ordered NiGe0.5Si0.5 (P21/m, No. 11), (010) surface, 3.4 Å film by DFT-PBEsol (remark: doubtful) => DOS within ~0.2 eV of E_F 0.321 states/eV per atom
cubic ZnTe, (110) surface, 12.9 Å film by DFT-HSE06 => ionisation energy 5.7 eV [experimental value: ionisation energy = 5.76 eV ((110) face)]
NbYBe2Si2 (P-3m1, No. 164) by DFT-r2SCAN => DOS within ~0.2 eV of E_F 0.197 states/eV per atom
Mg2Li3 (C2/m, No. 12), (001) surface, 8.9 Å film by PBEsol+D3(BJ) (remark: doubtful: it includes the strain energy of another functional's geometry) => γ_surf 0.9 J m-2
PtCu, (11-20) film, about 10 Å thick ({110} on the underlying cubic axes), with Ni for the outermost Cu by DFT-PBE => work function Φ 4.9 eV
BiAsSe2Te (R3m), sheet, 2 layers by HSE06@PBE => calculated band gap E_g 0.9 eV
ordered V2CoNiSi1.5Ge0.5 (Fmm2, No. 42) by BLYP => largest single-site spin moment (m_max) 0.585 Bohr magnetons
Pb6S5Se (P-3m1), (10-10) surface, 7.3 Å film by DFT-PBEsol => electron affinity χ 4.2 eV
wurtzite ZnSe (P63mc), (10-10) surface, 10.3 Å film by DFT-PBEsol => mean nearest-neighbour (NN) spacing 2.390 Å, separation of the film's two opposite outermost atomic planes 8.462 Å, separation of the closest pair of atoms 2.324 Å
MoNb3S8 (Cm, No. 8), two-dimensional crystal, 1 layer by PET-OMat-S (machine-learned potential) (remark: doubtful: it includes the strain energy of another functional's geometry) => formation energy per atom -1.0 eV per atom
BaAg2SnSe4 (I222), (010) surface, 11.1 Å film by DFT-PBEsol => ionisation energy 5.1 eV
MnCo3 (Pm-3m, No. 221), (111) surface, 5.9 Å film by DFT-PBEsol (remark: doubtful) => DOS within ~0.2 eV of E_F 1.738 states/eV per atom
AlGa2As2Sb (I-4m2, No. 119), (100) surface, 8.4 Å film by DFT-PBE => calculated E_g (direct) 0.818 eV
Sn3Si4Ge7 (I-4m2), neutral Ge-on-Si antisite (site 2 of 2), 28-atom cell by DFT (LDA) => calculated energy separation between the highest filled and lowest empty states 0.000 eV
beta-Si3N4, H_i^× center, 28-atom cell, Si-rich by DFT-PBEsol => formation energy 3.6 eV
HfGe3O8 (Cmmm, No. 65), N_O center (site 1 of 3), 6.25% N by DFT-r2SCAN => cell spin magnetic moment 1 Bohr magnetons, largest single-site spin moment (m_max) 0.652 Bohr magnetons
ordered AlP0.5As0.5 (R3m, No. 160), (11-20) surface, 3.9 Å film by HSE03 => calculated E_g (direct) 2.743 eV
SnSi4C3Ge2 (P3m1, No. 156), (11-20) surface, 5.2 Å film by DFT-PBEsol => work function Φ 4.7 eV
NbWS3Te (P3m1), neutral Te vacancy, under +0.8% of biaxial strain in the (0001) plane (on the ordered crystal's own axes), 24-atom cell by DFT-PBE (remark: doubtful) => DOS within ~0.4 eV of E_F 0.451 states/eV per atom
TlCu2Se2 (I4/mmm, No. 139), (100) surface, 3.8 Å film by DFT-PBEsol => DOS within ~0.2 eV of E_F 0.318 states/eV per atom
ordered Hf0.4Ti0.6C (R-3m, No. 166), W_Ti center (site 2 of 2), 16.7% W by DFT-PBE => DOS within ~0.4 eV of E_F 0.204 states/eV per atom
InTlK2 (F-43m, No. 216), (110) surface, 5.8 Å film by CHGNet 0.3.0 (machine-learned potential) => γ_surf -0.1 J m-2
ordered Al0.5Ga0.5As (Cm, No. 8), (010) surface, 17.9 Å film by DFT (LDA) => ionisation energy 5.3 eV
W2NbCN2 (P-6m2, No. 187), v_N^× center, 24-atom cell by DFT-r2SCAN => DOS within ~0.4 eV of E_F 0.312 states/eV per atom